Formula & Space group & experiment & Theory & Remark & Calculated band gap [eV] \\
\hline
PtCuIn4 & P4/mmm & - & DFT (r2SCAN) & - & 0.00 \\
trigonal ZrBaTeO$_{6}$ & P312 & - & hybrid DFT (HSE06) & - & 4.37 \\
Hg2GeTe4 & I-4 & band gap 0.4 eV (polycrystal, Goldsmid-Sharp estimate from the measured Seebeck maximum) & G0W0 with spin-orbit coupling & - & 0.60 \\
NaBa3BiO6 & R-3c & - & hybrid DFT (HSE06) & - & 3.51 \\
monoclinic ZrTbO$_{3}$Cl & C2/m & - & DFT (r2SCAN) & 4f levels left out & 5.09 \\
tetragonal MgAg$_{2}$SiTe$_{4}$ & I-4 & - & r2SCAN+rVV10 & - & 1.33 \\
monoclinic RuPS & P2$_{1}$/c & - & DFT (r2SCAN) & - & 0.69 \\
monoclinic NbBa$_{2}$Li$_{3}$N$_{4}$ & C2/c & - & hybrid DFT (HSE06) & - & 3.45 \\
monoclinic Ga$_{2}$Cd$_{2}$Se$_{5}$ & P2$_{1}$ & - & hybrid DFT (HSE06) & - & 2.19 \\
triclinic Ga$_{15}$InAg$_{16}$Se$_{24}$S$_{8}$ & P1 & - & hybrid DFT (HSE06) & - & 1.56 \\
monoclinic SnHf$_{8}$Te$_{7}$Se$_{32}$ & C2/m & - & hybrid DFT (HSE06) & - & 0.62 \\
triclinic Au$_{8}$FeCs$_{8}$I$_{16}$Br$_{7}$ & P1 & - & hybrid DFT (HSE06) & - & 0.00 \\
monoclinic MoTaO$_{5}$ & C2/c & - & hybrid DFT (HSE06) & - & 1.82 \\
tetragonal CdMgSe$_{2}$ & I-42d & - & hybrid DFT (HSE06) & - & 2.57 \\
tetragonal Ga$_{3}$K & I-4m2 & - & hybrid DFT (HSE06) & - & 0.55 \\
orthorhombic TaAgCs$_{2}$Te$_{4}$ & Fddd & - & an optimally tuned hybrid with spin-orbit coupling & - & 2.66 \\
orthorhombic PtScSi$_{2}$ & Pnma & - & DFT (r2SCAN) & - & 0.00 \\
orthorhombic Zn$_{7}$MgSr$_{3}$ & Cmcm & - & hybrid DFT (HSE06) & - & 0.00 \\
tetragonal PtZrGe$_{2}$ & P4/nmm & - & DFT (r2SCAN) & - & 0.00 \\
monoclinic SnHgAg$_{2}$Se$_{2}$S$_{2}$ & C2 & - & HSE06+D3 & - & 0.77 \\
tetragonal ZnRb$_{2}$GeTe$_{4}$ & I-42m & - & DD-r2SCANH with spin-orbit coupling & - & 1.24 \\
cubic Ca$_{2}$Si (dicalcium silicide) & Fm-3m & Ca2Si (Pnma): band gap 0.9 eV (298 K) & hybrid DFT (HSE06) & - & 1.02 \\
Ca2LaTaO6 & Pc & - & hybrid DFT (HSE06) & - & 5.76 \\
hexagonal Ir$_{19}$Sc$_{5}$P$_{12}$ & P-62m & - & DFT (r2SCAN) & - & 0.00 \\
geikielite (magnesium titanate) & - & band gap 3.7 eV (298 K) & DD-RSH-CAM & - & 6.73 \\
CsCd4As3 & P4/mmm & - & hybrid DFT (HSE06) & - & 0.84 \\
cubic Al$_{3}$GaP$_{4}$ & P-43m & - & DD-r2SCANH with spin-orbit coupling & - & 2.53 \\
Ta2Ge & Pnma & Ta2Ge (phase not stated): band gap 0 eV (a metal, no gap) & DFT (LDA) & - & 0.00 \\
trigonal Bi$_{2}$Ca$_{2}$Te$_{5}$ & P-3m1 & - & hybrid DFT (HSE06) & - & 1.20 \\
monoclinic SnMn$_{8}$Sr$_{8}$Na$_{7}$H$_{48}$ & Cm & - & hybrid DFT (HSE06) & - & 1.93 \\
monoclinic Gd$_{6}$Cs$_{2}$N$_{2}$Te$_{7}$ & C2/m & - & r2SCAN+rVV10 & - & 1.06 \\
TcHf3Sr24O32 & Pm-3m & - & HSEsol & - & 3.48 \\